{"compound": "B2 zirconium cobalt", "method": "SevenNet-l3i5 (machine-learned potential)", "remark": "not the ground state", "volume per atom [A^3/atom]": 16.3, "observed": "volume 16.09 Å³/atom (diffraction)"}